When ordered W0.5Mo0.5S1.75Se0.25 (No. 156) is calculated with GFN1-xTB (tight binding) (remark: doubtful: it relaxed to a cell whose proportions differ from the given one's by over 8%), the electron band mass is 0.85 m_0. We ran PBE0 on Rb2Se (dirubidium selenide) (No. 225) (on the lattice of Rb2S) and found that its calculated Eg^dir is 4.227 eV. We ran GGA-PBEsol on Cd5PbSe5Te (No. 8) and found that its E_f is -0.46 eV per atom. When InSn (No. 227) is calculated with MACE-MPA-0 (machine-learned potential), the E_f is 0.02 eV per atom. When ordered GaSe0.75S0.25 (No. 156) is calculated with PBE+D3(BJ) (remark: doubtful), the theoretical density is 4.768 g/cm³ and the cell parameter along the c axis is 15.76 Å. When ordered Cd0.2Hg0.8S (No. 160) is calculated with Stillinger-Weber (force field), the G_Hill is 27.21 GPa, the Hill Young's modulus EH is 71.90 GPa, the second-order elastic constant C11 is 105.6 GPa, the second-order elastic constant C12 is 49.69 GPa, the second-order elastic constant C13 is 45.59 GPa and the second-order elastic constant C33 is 110.8 GPa. When ordered Hf0.75Ti0.25N (No. 25) (-0.75% uniaxial strain along [001]) is calculated with r²SCAN, the longest Ti bond length in the first coordination shell is 2.211 Å and the average lateral strain is 0.160 %. We ran GGA-PBE on PdCoFe2 (No. 99) (on the lattice of Fe2CoNi) and found that its calculated band gap is 0.00 eV. We ran PBEsol+D3(BJ) on wurtzite gallium mononitride and found that its average volume per atom is 11.7 Å3/atom. Measurements on it find a volume of 11.52 Å³/atom (diffraction). We ran GGA-PBE on Ag (Fm-3m) and found that its average volume per atom is 17.8 Å3/atom. Experiment gives it a volume of 16.87 Å³/atom (diffraction). When HfTa4C5 (R-3m) (-0.5% biaxial strain in the (0001) plane) is calculated with GGA-PBEsol, the out-of-plane strain ε⊥ for the (0001) orientation is 0.356 %. We ran GGA-PBE on In4Cu (No. 139) (+3% uniaxial strain along [001]) and found that its N(E) within ~0.2 eV of EF is 0.422 states/eV per atom and its σ_uniaxial (tensile > 0) is 0.512 GPa.